First-principles data

Calculations on RbLuAsI in R3m (at 4 GPa) with DFT-PBEsol yield a lattice constant a of 4.119 Å, a lattice parameter c of 24.10 Å, a mass per unit volume of 6.503 g/cc, an average nearest-neighbor distance of 2.932 Å, a shortest Lu–neighbor distance in the first coordination shell of 2.673 Å and a longest Lu bond length in the first coordination shell of 2.673 Å.
Calculations on tetragonal ScAl<sub>2</sub>F<sub>9</sub> in #123 with DFT-PBEsol (remark: doubtful) yield a lattice constant a of 3.781 Å, a lattice parameter c of 11.17 Å and an average distance from the Sc site to its 6 nearest neighbors of 1.937 Å.
With DFT-r2SCAN, we obtain for a nanosheet of WMoS<sub>3</sub>Te a lattice constant a of 3.279 Å, a lattice constant b of 5.635 Å, an average nearest-neighbor distance of 2.452 Å and an out-of-plane distance between the outermost atoms of 3.479 Å.
Calculations on orthorhombic Pb<sub>2</sub>Si in #44 (+0.75% uniaxial strain along [100]) with DFT-r2SCAN yield a lattice constant a of 4.535 Å, a lattice constant b of 13.65 Å, a lattice parameter c of 6.520 Å, a mass per unit volume of 7.279 g/cc, an average nearest-neighbor distance of 2.740 Å and a shortest Pb–neighbor distance in the first coordination shell of 2.689 Å.
In experiments on Cs2SnI6 (Fm-3m), a = 11.642 Å (cubic K2PtCl6 type, 300 K, powder XRD). With DFT-PBEsol, we obtain for Cs2SnI6 in Fm-3m a lattice constant a of 11.56 Å, a mass per unit volume of 4.932 g/cc and an average nearest-neighbor distance of 3.142 Å.
Calculations on tetragonal Sn<sub>3</sub>ZnO<sub>4</sub> in #99 with rVV10 yield a lattice constant a of 3.909 Å, a lattice parameter c of 9.479 Å, a mass per unit volume of 5.566 g/cc and an average nearest-neighbor distance of 2.178 Å.
With DFT-PBE, we obtain for La2YAl3O9 in Cmmm (+2% biaxial strain in the (001) plane) a lattice constant a of 5.454 Å, a lattice constant b of 16.35 Å, a lattice parameter c of 3.725 Å, a mass per unit volume of 5.916 g/cc, an average nearest-neighbor distance of 2.051 Å and a shortest Al–neighbor distance in the first coordination shell of 1.863 Å.
When unstrained Pd (Fm-3m) is measured, the density is 12.02 g/cm³ (wrought metal). When unstrained Pd (cubic, Fm-3m) is measured, a = 3.89 Å. Calculations on palladium (+0.5% uniaxial strain along [111]) with DFT-PBEsol yield a lattice constant a of 3.879 Å, a mass per unit volume of 12.11 g/cc, an average nearest-neighbor distance of 2.737 Å, a shortest Pd–neighbor distance in the first coordination shell of 2.737 Å, a longest Pd bond length in the first coordination shell of 2.749 Å and a mean strain normal to the load axis of -0.164 %.
Calculations on rhombohedral KRbSn<sub>2</sub>O<sub>3</sub> in #166 with DFT-PBEsol yield a lattice constant a of 6.048 Å, a lattice parameter c of 14.65 Å, a mass per unit volume of 4.403 g/cc and an average nearest-neighbor distance of 2.324 Å.
Calculations on GeSc2Se2Te2 in I-4m2 (at 3 GPa) with DFT-PBEsol yield a lattice constant a of 5.506 Å, a lattice parameter c of 11.22 Å, a mass per unit volume of 5.619 g/cc, an average nearest-neighbor distance of 2.739 Å, a shortest Sc–neighbor distance in the first coordination shell of 2.719 Å and a longest Sc bond length in the first coordination shell of 2.780 Å.
Experimentally, unstrained MoN (hexagonal, P63mc) has a = 5.725, c = 5.608 Å (superstructure cell with doubled axes). Experimentally, unstrained MoN (phase not stated) has a density of 9180 kg/m³. Calculations on delta-MoN in P63mc (+1.2% uniaxial strain along [0001]) with DFT-PBEsol yield a lattice constant a of 5.661 Å, a lattice parameter c of 5.698 Å, a mass per unit volume of 9.237 g/cc, an average nearest-neighbor distance of 2.140 Å, a shortest N–neighbor distance in the first coordination shell of 2.124 Å and a longest N bond length in the first coordination shell of 2.213 Å.
With DFT-PBEsol, we obtain for BaSrHf2O6 in R3m a lattice constant a of 5.843 Å, a lattice parameter c of 14.32 Å, a mass per unit volume of 7.973 g/cc and an average nearest-neighbor distance of 2.219 Å.
With DFT-r2SCAN, we obtain for monoclinic ScLuAl<sub>2</sub>O<sub>6</sub> in #14 (at 3 GPa) a lattice constant a of 8.188 Å, a lattice constant b of 5.156 Å, a lattice parameter c of 5.172 Å, a mass per unit volume of 5.635 g/cc, an average nearest-neighbor distance of 1.839 Å and a shortest Al–neighbor distance in the first coordination shell of 1.728 Å.
With PBE+U, we obtain for cubic Eu<sub>3</sub>Ag<sub>3</sub>Sb<sub>4</sub> in #220 a lattice constant a of 10.38 Å.
With PBE+U, we obtain for monoclinic K<sub>2</sub>V<sub>2</sub>O<sub>5</sub>F<sub>2</sub> in #15 a lattice constant a of 13.62 Å, a lattice constant b of 7.782 Å, a lattice parameter c of 7.555 Å and a conventional unit cell angle β of 90.50 deg.
Experiment gives Y11Ni4In9 (Cmmm) a = 14.327 Å (polycrystal, powder X-ray diffraction, on the paper's own axes). Calculations on orthorhombic Y<sub>11</sub>Ni<sub>4</sub>In<sub>9</sub> in #65 with DFT-PBE yield a lattice constant a of 14.47 Å, a lattice constant b of 21.72 Å and a lattice parameter c of 3.646 Å.